Calculated properties

According to DFT (PBE), TmFe₄Zn₈ in No. 42 has a heat of formation of -0.1 eV atom⁻¹.
According to PET-OMat-S+D3(BJ) (machine-learned potential), Mg₃Zn₃STe₅ in No. 156 has a volume of 29 A^3/atom.
According to PW91, RhCo₂Ag in No. 156 has a D(E) averaged from about 0.2 eV below to about 0.2 eV above EF of 0.817 states/eV per atom, a mean Fermi velocity ⟨vF⟩ of 3.689 10⁵ m/s, a spin polarization near EF of -30.51 % and a maximum spin magnetic moment on a single atom of 1.793 Bohr magnetons.
At the DFT-LDA level, PbZnSeTe in P3m1 (on the lattice of PbCdSeTe) shows a theoretical VBM–CBM gap of 0.3 eV.
At the GW (G0W0 from PBE) level, ScInN₂ in No. 166 (-0.75% [0001] uniaxial strain) shows a theoretical VBM–CBM gap of 2.7 eV.
At the DFT (PBE) level, ScLa₂InO₆ in No. 146 (remark: doubtful) shows an orientationally averaged effective hole mass (harmonic average) of 1.545 m_e.
At the GFN1-xTB (tight binding) level, GeSi₅ in No. 44 (+2% [001] uniaxial strain) shows a strain-induced change in total energy of 2.430 meV per atom and a uniaxial stress (tension positive) of 1.768 GPa.
According to DFT (PBEsol), Y3Sc2InN6 in P2/m (+1.5% uniaxial strain along [100], other dimensions held) has an orientationally averaged effective hole mass (harmonic average) of 0.462 m_e, a strain-induced change in total energy of 2.835 meV per atom and a uniaxial stress (tension positive) of 4.819 GPa.
According to DFT (PBEsol), BaPd₂P₂ in No. 139 (starting from the C2/m structure) has a volume of 19 A^3/atom.
At the PET-OMat-S+D3(BJ) (machine-learned potential) level, In2GaAs3 in P3m1 (+4.5% biaxial strain in the (0001) plane) shows a strain-induced change in total energy of 36.17 meV per atom and a direction-averaged in-plane stress σip (positive for tension) of 4.494 GPa.
According to PET-OMAD-S (machine-learned potential), Hg₃STe₂ in No. 156 has a heat of formation of -0.1 eV atom⁻¹.
At the Stillinger-Weber (force field) level, HgZnTe2 in P3m1 shows a volume of 31 A^3/atom.
According to optB88-vdW, SnSiO₄ in No. 82 (lattice fixed to that of GeSiO₄) has an elastic stiffness c44 of 17.15 GPa.
At the DFT (PBEsol) level, a 2D form of CrAsSe₄ (isotropic in-plane strain of -1.5%) shows a net magnetization of 0.3 Bohr magnetons per atom.
At the SevenNet-l3i5+D3(BJ) (machine-learned potential) level, Sc₃InN₄ in No. 11 shows a volume of 12 A^3/atom.
At the DFT (PBEsol) level, Si5Ge3 in P-43m shows a νH of 0.220, a Vickers hardness (empirical model) of 8.775 GPa, a polycrystalline longitudinal sound velocity of 6.748 km/s, a polycrystalline shear wave velocity of 4.045 km/s and a θD from the mean sound velocity of 483.4 K.
At the DFT (PBE) level, NaKClI in No. 160 (under 2 GPa pressure) shows a static dielectric constant of 6.
According to PET-OMat-S (machine-learned potential), glaserite-type K₃NaCr₂O₈ has a volume of 17 A^3/atom. Experiment gives K3NaCr2O8 (P-3m1) a volume of 15.96 Å³/atom (diffraction).
At the DFT (PBEsol) level, KRbInAgCl₆ in No. 216 (remark: doubtful) shows an orientationally averaged effective hole mass (harmonic average) of 0.594 m_e.
At the WC level, hexagonal La2O3 in P-3m1 (+6.75% shear strain between [1-100] and [11-20]) shows a min. optical phonon freq. at Γ (imag. as negative) of 108.4 1/cm.
According to PW91, GeSb2S4 in I-4m2 (remark: without LO-TO splitting) has a highest Γ-point phonon frequency of 216 1/cm.
At the HSEsol level, AlH₃ (alane) in No. 167 (ε_biax = -1.6% in the (0001) plane) shows a theoretical VBM–CBM gap of 3.2 eV. Experimentally, unstrained AlH3 (R-3c) has an optical gap of 3.72 eV (powder, UV-vis diffuse reflectance absorption edge).
According to DFT (PBEsol), ZnCdNb₂O₇ in No. 74 has a unit cell dimension a of 7.169 Å, a length of lattice vector b of 7.304 Å, a c-axis length of 10.29 Å, a mass per unit volume of 5.865 g/cm3 and an average nearest-neighbor distance of 2.015 Å.
According to DFT (PBEsol), CsGeI₂Br in No. 47 has a min. optical phonon freq. at Γ (imag. as negative) of -62.06 1/cm.